TiS (R-3m): theory against experiment

Volume. Experiment gives 14.86 Å³/atom (diffraction). Calculations give 15.27 Å³/atom with PET-OMat-S (machine-learned potential), 15.24 Å³/atom with PBE and 14.64 Å³/atom with PBEsol.

Lattice constant c. Experiment gives 26.5 Å (TiS (R9,9) type) and 26.4 Å (high-temperature form, NiAs superlattice). Calculations give 26.67 Å with PBE and 26.44 Å with PBEsol.

Lattice constant a. Measurements give 3.42 Å (TiS (R9,9) type). Calculations give 3.446 Å with PBE and 3.393 Å with PBEsol.